We ran LDA on CaInAlF6 (P312, trigonal) and found that its calculated band gap is 3.84 eV. When PbGe7 (R3, rhombohedral) is calculated with r2SCAN, the density ρ is 6.467 g cm⁻³, the average nearest-neighbor distance is 2.501 Å, the a is 10.27 Å, the cell length c is 6.038 Å and the mean distance between the lead site and the 4 closest atoms is 2.760 Å. When AuAlS2 (C2/c) is calculated with TASK, the calculated minimum direct band gap is 2.297 eV. When La4N2O3 (C2/m, monoclinic) is calculated with PBEsol, the hole conductivity effective mass (directional harmonic mean) is 1.286 m_e, the isotropic shear modulus μ (Hill approximation) is 37.20 GPa, the VRH Young's modulus is 98.44 GPa, the polycrystalline Poisson's ratio ν (Hill average) is 0.323 and the polycrystalline P-wave velocity is 4.793 km s⁻¹. When ordered Mg0.5Zn0.5O (C2/m, monoclinic) (at 5 GPa) is calculated with HSEsol, the calculated minimum direct band gap is 4.355 eV. In the lab, Mg0.5Zn0.5O (alloy, P63mc) shows a band gap of 4.5 eV (film). We ran PET-MAD-S 1.6 (machine-learned potential) on Ba2Au3Ga (Pmm2) and found that its heat of formation is -0.78 eV per atom. We ran PBEsol on Pt2Au (I4/mmm, tetragonal) and found that its room-temperature resistivity is 10.4 micro-ohm cm. We ran PET-OMAD-S (machine-learned potential) on InSnBi (F-43m) (remark: without LO-TO splitting) and found that its top zone-centre optical mode is 103 cm-1.